| Formula | Symmetry | Functional | Energy of formation [eV/atom] | experiment |
|---|---|---|---|---|
| double perovskite LiBa2ReO6 | Fm-3m | r²SCANh | -2.57 | - |
| NpAu2Si2 | No. 139 | r²SCAN | -0.52 | - |
| FeSbO4 | No. 13 | r²SCAN | -1.59 | - |
| CeB2C | No. 166 | r²SCAN | -0.60 | - |
| Ni2Ga2S5 | No. 164 | r²SCAN | -0.68 | - |
| LiAgCo2O4 | No. 194 | r²SCAN+U | -1.31 | - |
| AlF3 | No. 65 | HSE | -3.69 | AlF3 (hexagonal, R-3c): formation enthalpy = -1504.1 kJ/mol (298 K) |
| RbAgHfTe3 | P21/m | r²SCAN+rVV10 | -0.91 | - |
| α-GaO(OH) | No. 62 | r²SCAN+D4 | -1.77 | formation enthalpy = -705.1 kJ/mol (powder, from solubility measurements and heat-capacity entropy) |
| RbV4O8 | No. 87 | r²SCAN | -2.61 | - |
| Na2CdO2 | No. 5 | r²SCAN | -1.31 | - |
| BaLaScO4 | No. 129 | GGA-PBE | -3.25 | - |
| Ca5GaSn3 | No. 193 | r²SCAN | -0.65 | - |
| ReRhSi | Pnma | r²SCAN | -0.38 | - |
| HfTiIr2Sn2 | P-6 | r²SCAN | -0.69 | - |
| CaFeO2Cl | No. 12 | GGA-PBE | -2.00 | - |